First-principles data

Crystal & Space group & System & Method & Remark & Result & lab value \\
\hline
Al(111) [Fm-3m] contact to SnO$_{2}$(101) [P4$_{2}$/mnm] & - & - & r2SCAN+rVV10 with HSE06 band edges & this method failed a lab check: a barrier's change between two metals on one substrate & barrier height Φ$_{Bn}$ -0.153 eV; barrier height Φ$_{Bp}$ 3.01 eV & - \\
Sb(01-15) [R-3m] contact to BaSrTi$_{2}$O$_{6}$(110) [I4mm] [perovskite (100)] & - & - & r2SCAN+rVV10 with HSE06 band edges & this method failed a lab check: a barrier's change between two metals on one substrate & barrier height Φ$_{Bn}$ 0.496 eV; barrier height Φ$_{Bp}$ 2.81 eV & - \\
Fm-3m Pd(100) on Fm-3m CaS(100) & - & - & r2SCAN+rVV10 & - & closest atomic contact across the interface 2.45 Å; interface dipole (ID) 1.76 eV & - \\
film of W(110) on Mo-terminated MoC(0001) & - & - & r2SCAN+rVV10 & - & work of separation (WoS) 6.19 J/m^2; W$_{adh}$ (upper limit 2 × metal surface energy) 6.19 J/m^2; contact angle θ 54.4 deg; interfacial separation 2.33 Å & - \\
TaTe$_{2}$(20-1) [C2/m] contact to ZnS(100) [F-43m] & - & - & r2SCAN+rVV10 with HSE06 band edges & this method failed a lab check: a barrier's change between two metals on one substrate & barrier height Φ$_{Bn}$ 2.55 eV; barrier height Φ$_{Bp}$ 0.850 eV & - \\
MoTe$_{2}$(001) [P2$_{1}$/m] contact to ZrO$_{2}$(111) [Fm-3m] & - & - & r2SCAN+rVV10 with HSE06 band edges & this method failed a lab check: a barrier's change between two metals on one substrate & barrier height Φ$_{Bn}$ 2.31 eV; barrier height Φ$_{Bp}$ 2.68 eV & - \\
P63/mmc Mg(0001) on I41md NbP(101), fit 3 & - & - & r2SCAN+rVV10 & - & closest atomic contact across the interface 2.41 Å & - \\
orthorhombic CaHfO$_{3}$ & - & start: r²SCAN & G₀W₀@r2SCAN & - & lowest direct E$_{g}$^QP (G0W0 from r2SCAN) 6.88 eV; difference between the direct and fundamental band gaps (G0W0 from r2SCAN) 0.00 eV & - \\
Fm-3m Pt(111) on R-3 La4Ti3O12(0001) & - & - & r2SCAN+rVV10 with HSE06 band edges & this method failed a lab check: a barrier's change between two metals on one substrate & barrier height Φ$_{Bn}$ 1.36 eV; barrier height Φ$_{Bp}$ 3.14 eV & - \\
Pt(100) [Fm-3m] contact to LaCuOSe(102) [P4/nmm] & - & - & r2SCAN+rVV10 with HSE06 band edges & this method failed a lab check: a barrier's change between two metals on one substrate & barrier height Φ$_{Bn}$ 1.92 eV; barrier height Φ$_{Bp}$ 0.700 eV & - \\
monoclinic PrCuS2(001)/monoclinic V2O5(001) heterojunction & - & - & r2SCAN+rVV10 with HSE06 band edges & 4f levels left out & valence band offset E$_{v}$(PrCuS$_{2}$) − E$_{v}$(V$_{2}$O$_{5}$) 1.95 eV; conduction band offset E$_{c}$(PrCuS$_{2}$) − E$_{c}$(V$_{2}$O$_{5}$) 1.18 eV & - \\
NaCl(110) [Fm-3m]/LaBr$_{3}$(10-11) [P6$_{3}$/m] stack, lattice match 2 & - & - & r2SCAN+rVV10 with HSE06 band edges & - & valence band offset E$_{v}$(NaCl) − E$_{v}$(LaBr$_{3}$) -1.17 eV; conduction band offset E$_{c}$(NaCl) − E$_{c}$(LaBr$_{3}$) 1.12 eV & - \\
YH$_{2}$(111) [Fm-3m] covered by Y$_{2}$C(0001) [R-3m] & - & - & r2SCAN+rVV10 & - & work of interfacial separation 1.67 J/m^2; closest atomic contact across the interface 2.30 Å; contact potential difference Φ(Y$_{2}$C) − Φ(YH$_{2}$) 1.05 eV & - \\
MgO(100) [Fm-3m] covered by SnF$_{3}$(100) [Fm-3m] & - & - & r2SCAN+rVV10 & - & work of interfacial separation 0.639 J/m^2; closest atomic contact across the interface 1.99 Å; interface dipole (ID) 1.96 eV & - \\
InGaO$_{3}$(0001) [P6$_{3}$/mmc] covered by La(0001) [P6$_{3}$/mmc] & - & - & r2SCAN+rVV10 & this method failed a lab check: work of separation & work of interfacial separation 3.85 J/m^2 & - \\
NaCl(100) [Fm-3m]/Cu$_{2}$CdGeTe$_{4}$(001) [I-42m] stack & - & - & r2SCAN+rVV10 with HSE06 band edges & - & valence band offset E$_{v}$(NaCl) − E$_{v}$(Cu$_{2}$CdGeTe$_{4}$) -3.08 eV; conduction band offset E$_{c}$(NaCl) − E$_{c}$(Cu$_{2}$CdGeTe$_{4}$) 3.08 eV & - \\
Co1 Si3 Ta8 & P4/nnc, #126 & - & r²SCAN & - & elastic shear modulus 145 GPa; elastic modulus (E) 360 GPa & - \\
BaSnO$_{3}$(100) [Pm-3m] covered by TiRu(100) [Pm-3m], lattice match 2 & - & - & r2SCAN+rVV10 & this method failed a lab check: work of separation & work of interfacial separation 3.70 J/m^2 & - \\
Mg1 N1 Ti3 & Pm-3m, #221 & - & r²SCAN & - & elastic shear modulus 86 GPa; elastic modulus (E) 216 GPa & - \\
ZnF$_{2}$(100) [P4$_{2}$/mnm]/PtO$_{2}$(010) [Pnnm] stack, lattice match 3 & - & - & r2SCAN+rVV10 with HSE06 band edges & - & valence band offset E$_{v}$(ZnF$_{2}$) − E$_{v}$(PtO$_{2}$) -2.36 eV; conduction band offset E$_{c}$(ZnF$_{2}$) − E$_{c}$(PtO$_{2}$) 1.68 eV & - \\
Fm-3m Au(110) on Fm-3m Cs2ZrCl6(110), fit 2 & - & - & r2SCAN+rVV10 & - & closest atomic contact across the interface 2.64 Å; interface dipole (ID) 0.669 eV & - \\
O2 Si1 & I-42d, #122 & - & HSE & - & calculated minimum direct band gap 7.71 eV & O2 Si1 (P42/mnm): optical gap 8.75 eV (single crystal, 290 K, optical absorption threshold) \\
1L PdSe$_{2}$/HfSiS interface & - & - & r2SCAN+rVV10 with HSE06 band edges & this method failed a lab check: a barrier's change between two contacts, against spectra & barrier height Φ$_{Bn}$ 0.996 eV; barrier height Φ$_{Bp}$ 1.25 eV & - \\
BiOCl(001) [P4/nmm] covered by ScF$_{3}$(100) [Pm-3m] & - & - & r2SCAN+rVV10 & - & work of interfacial separation 0.428 J/m^2; closest atomic contact across the interface 2.52 Å; interface dipole (ID) 1.10 eV & - \\